First-principles data

- W2MoS6 [No. 156]: LDA calculated min. direct gap 1.627 eV
- Cd4Zn2S5Te [No. 156], external pressure of 2 GPa: r²SCAN+D3(BJ) calculated min. direct gap 0.770 eV
- PtP2 [No. 205], keeping the PtAs2 lattice: PBE calculated min. direct gap 0.852 eV
- pyrargyrite Ag3SbS3, under biaxial strain of +2.4% in the (0001) plane, other dimensions fixed: LDA calculated min. direct gap 1.020 eV
- Al4SiO8 [No. 12], external pressure of 1.5 GPa: HSE06@PBE calculated min. direct gap 6.792 eV; vs observed: Al4SiO8 (mullite, Pbam) at ambient pressure: band gap 7.7 eV (single crystal, 2:1-mullite)
- Ga5Al3N8 [No. 156]: HSE06@PBE calculated min. direct gap 3.741 eV
- ZnSnO2 [No. 25]: LDA calculated min. direct gap 1.343 eV
- Mg3Zn2CdO6 [No. 6]: rSCAN calculated min. direct gap 1.660 eV
- AsGa3N4 [No. 156]: r2SCAN (remark: doubtful: the gap is so narrow that the bands may be crossed or inverted) calculated min. direct gap 0.628 eV
- RbInH4 [No. 119]: HSE06@PBE calculated min. direct gap 4.404 eV
- In2GaAlSe6 [Cm]: rSCAN calculated min. direct gap 1.567 eV
- t-HfO2, -3.6% biaxial strain parallel to (100): GW (G₀W₀@LDA) calculated min. direct gap 6.287 eV; vs observed: unstrained HfO2 (monoclinic, P21/c): smallest direct gap 5.61 eV (powder, 300 K, diffuse reflectance)